- intermetallic ScCo$_2$Sn (I4/mmm, #139): DFT (r2SCAN) maximum on-site magnetic moment 1.02 μ_B, saturation magnetization 0.21 T, magnitude of the spin polarisation P at the Fermi energy 27 %, energy of the lowest non-ferromagnetic order relative to the ferromagnetic state 9 meV per magnetic atom [experimental value: ScCo2Sn (Fm-3m): saturation moment per atom = 0.255 μB (at 4.2 or 5 K); ScCo2Sn (Fm-3m): ordered moment = 0.55 μB (for Co, magnetization at 5 K)]
- molybdenum manganese cobalt boride MoMn$_2$Co$_3$B$_3$ (Pmma, #51): DFT (r2SCAN) total magnetic moment per atom 1.1 μ_B/atom
- lead scandium oxide PbSc$_2$O$_2$ (I4/mmm, #139): DFT (r2SCAN) bulk modulus B$_0$ 75 GPa
- C15 ZrCo$_2$: DFT (r2SCAN) E$_{form}$ -0.2 eV atom⁻¹ [experimental value: formation enthalpy = -107 kJ/mol, or -0.371 eV/atom (298 K, direct synthesis calorimetry)]
- MnTi3C4 (Pm-3m, #221): DFT (r2SCAN) mass density 5.19 g/cm3, ΔE vs. competing phases 110 meV/atom, atomization energy per atom 6.61 eV atom⁻¹, DOS(E$_F$) 0.10 per eV per atom
- La2NiO5 (Cccm): r2SCAN+U total magnetic moment per atom 0.1 μ_B/atom
- Sc2Mn3Si (C2), double counting: fixed, bands: r2scan, kelvin: 600: r2SCAN+DMFT at 600 K with a fixed double counting smaller of the magnetic-ion shares of the valence and conduction band edge states in DMFT, taken as 0 when no gap exists or a wide band sets it 0.00 %
- intermetallic ZrIr$_4$Zn (P4/mmm, #123): DFT (r2SCAN) E$_{form}$ -0.6 eV atom⁻¹
- Zr$_3$O$_5$Se (Pmmn, #59): r2SCAN+rVV10 total magnetic moment per atom 0.0 μ_B/atom
- Ta$_3$SiBi$_2$ (P1, #1), non-spin-polarized: r2SCAN+rVV10 mass density 11.82 g/cm3, atomization energy per atom 6.04 eV atom⁻¹, DOS(E$_F$) 0.478 per eV per atom
- BaSn2S2 (P-3m1): r2SCAN+rVV10 bulk modulus B$_0$ 39 GPa
- aluminum molybdenum oxide Al$_2$MoO$_6$ (P4$_2$/mnm, #136), non-spin-polarized: DFT (r2SCAN) E$_{form}$ -2.7 eV atom⁻¹
- RuAg3Cl6 (P2/m, #10): r2SCAN+rVV10 (remark: the magnetic order is undecided) total magnetic moment per atom 0.1 μ_B/atom
- K$_2$Fe$_2$O(BO$_3$)$_2$ (P321, #150): r2SCAN+U+rVV10 cell volume per atom 14 Å^3/atom [experimental value: volume = 14.46 Å³/atom (93 K, diffraction)]
- bismuth(III) selenide (Fd-3m, #227): r2SCAN+rVV10 cell volume per atom 37 Å^3/atom [experimental value: Bi2Se3 (R-3m): volume = 28.38 Å³/atom (diffraction)]
- copper magnesium aluminum telluride CuMgAlTe$_3$ (P3m1, #156): r2SCAN+rVV10 total magnetic moment per atom 0.0 μ_B/atom
- strontium copper rhodium nitride SrCu$_2$RhN$_3$ (Pm, #6): DFT (r2SCAN) E$_{form}$ -0.1 eV atom⁻¹
- aluminum carbide Al$_7$C (P3, #143): DFT (r2SCAN) E$_{form}$ 0.0 eV atom⁻¹
- intermetallic Fe$_4$Co$_4$PtGa (P4/mmm, #123): DFT (r2SCAN) E$_{form}$ -0.2 eV atom⁻¹
- Sn3Ge2 (I-4): DFT (r2SCAN) total magnetic moment per atom 0.0 μ_B/atom
- MnFeGe2 (Pmn21): DFT (r2SCAN) theoretical bandgap energy 0.0 eV
- silicon nitride (I-42m, #121): r2SCAN+rVV10 E$_{form}$ -1.2 eV atom⁻¹ [experimental value: Si3N4 (phase not stated): formation enthalpy = -787.8 kJ/mol (298.15 K)]
- Sr$_2$RhSe$_3$F (P4/mmm, #123): DFT (r2SCAN) cell volume per atom 27 Å^3/atom
- Ti$_2$CO (R-3m, #166): derived from r2SCAN and from the RPA on formation and cohesion (on r2SCAN's orbitals) unsigned error in the DFT E$_{form}$ relative to RPA 0.09 eV atom⁻¹